NiNb$_7$Si$_8$ (Pm) by MACE-MPA-0 (machine-learned potential) → E$_{form}$ -0.51 eV atom⁻¹
NbTaAsP (Imm2) by DFT-PBE (remark: doubtful) → average Fermi velocity 3.143 10⁵ m/s
CdI2-type PtSe$_2$, -2% biaxial strain in the (0001) plane by PBE+D3(BJ) (remark: without LO-TO splitting) → top zone-centre optical mode 221 1/cm
Ga$_2$InYO$_6$ (R3) by DFT (LDA) → hole effective mass m$_h$* harmonically averaged over directions 1.791 m₀
NiIn3 (P63/mmc) by DFT (LDA) (remark: doubtful: it includes the strain energy of another functional's geometry) → E$_{form}$ 0.14 eV atom⁻¹
VMg$_4$N$_4$ (P-43m), +1.2% biaxial strain in the (110) plane by LAK → DOS within ~0.2 eV of E$_F$ 0.261 states/eV per atom, near-E$_F$ spin polarization 100 %, largest atomic spin magnetic moment 1.109 Bohr magnetons
AuPdCs$_2$F$_6$ (Fm-3m) by WC → DOS within ~0.2 eV of E$_F$ 0.305 states/eV per atom
wurtzite InAs (P6$_3$mc), -3% biaxial strain in the (0001) plane by hybrid DFT (HSE06) → calculated band-gap energy 0.00 eV; vs expt.: InAs (wurtzite, P63mc): band gap 0.44 eV (nanostructure, 300 K, polarized photocurrent spectroscopy)
LaGa3Te4 (I422) by DFT (r2SCAN) → mass density 6.299 g cm⁻³, average nearest-neighbour interatomic distance 2.916 Å, length of lattice vector a 8.082 Å, unit cell dimension c 6.930 Å, average nearest-neighbor distance at the 14-coordinate La site 3.603 Å
Ge$_2$CO$_2$ (I-4m2) by PBE+D3(BJ) → ε(0) 9.1
Ag$_4$Li$_2$O$_3$ (P-3m1) by SevenNet-0 (machine-learned potential) → B$_0$ 32 GPa
Zn$_5$Hg$_2$MgTe$_8$ (P3m1) by HSE06@PBE → calculated band-gap energy 1.03 eV